Calculated properties

formula & symmetry & system & functional & volume [Å³ per atom] & experiment \\
\hline
Ni-Pd compound Ni2Pd3 & #129 & - & r2SCAN & 13.2 & - \\
Fe2Ga2VO8 (iron gallium vanadium oxide) & #12 & - & r2SCAN+U & 11.2 & - \\
In5Cs7Si6O22 & #6 & - & r2SCANh & 16.7 & - \\
Mo3PN4 & Cm & - & r2SCAN+rVV10 & 10.5 & - \\
MgTiO2 (magnesium titanium oxide) & #160 & - & HSE06 & 9.3 & - \\
Sc2B (scandium boride) & #164 & - & r2SCAN & 17.3 & - \\
Y5B2 (yttrium boride) & #164 & - & r2SCAN & 27.2 & - \\
SrCaSc2O5 (strontium calcium scandium oxide) & #14 & - & r2SCAN & 13.1 & - \\
Hf2TeO6 & P21/c & - & r2SCAN+rVV10 & 12.3 & - \\
Sn2TaO6 (tin tantalum oxide) & #65 & - & r2SCAN+rVV10 & 12.5 & - \\
Ti2AuZnSb3 & Aem2 & - & r2SCAN+rVV10 & 20.0 & - \\
Ta4N (tantalum nitride) & #12 & - & r2SCAN & 15.5 & - \\
copper antimony diselenide & #36 & - & r2SCAN & 25.0 & - \\
cobaltous oxide & #194 & - & r2SCAN+U & 9.7 & CoO (Fm-3m): volume = 9.71 Å³/atom (diffraction) \\
Ca6La2NiMn3Ge4O24 & R-3 & - & r2SCAN & 10.7 & - \\
Mn2VF6 & P42/mnm & - & r2SCAN+U & 13.0 & - \\
LaPtNbO6 (lanthanum platinum niobium oxide) & #11 & - & r2SCAN & 13.5 & - \\
CaAgTe2 & C2/m & - & r2SCAN & 31.6 & - \\
B2O3 & Cmcm & - & r2SCAN+rVV10 & 9.5 & B2O3 (P3121): volume = 9.05 Å³/atom (diffraction) \\
MnRu2O6 & P42/mnm & - & r2SCAN & 10.1 & - \\
Sc2Rh & I4/mcm & - & r2SCAN & 20.0 & - \\
tungsten dinitride & #187 & no spin & r2SCAN & 9.5 & WN2 (R-3m): volume = 13.18 Å³/atom (diffraction) \\
SrYO2 (strontium yttrium oxide) & #29 & - & r2SCAN+rVV10 & 20.8 & - \\
Ca2FeGaO5 & Ima2 & - & r2SCAN & 12.3 & Ca2FeGaO5 (Pnma): volume = 12.31 Å³/atom (diffraction) \\
ZrMo2N4 (zirconium molybdenum nitride) & #15 & - & r2SCAN & 11.6 & - \\
AlZr3N5 (aluminum zirconium nitride) & #38 & - & r2SCAN & 12.2 & - \\
Ti2Zn3Si (titanium zinc silicide) & #194 & - & r2SCAN & 14.5 & - \\
Y-V-Co compound YV5Co3 & #47 & - & r2SCAN & 14.2 & - \\
CaBiO(PO4) & P-1 & - & r2SCAN+rVV10 & 13.6 & - \\
La9Co2Bi9 & I4/mmm & - & PBEsol & 32.2 & - \\
NaGaCr2O4 (sodium gallium chromium oxide) & #164 & - & r2SCAN+U & 10.7 & - \\
Mg8Fe2O11 & C222 & - & r2SCAN & 9.7 & - \\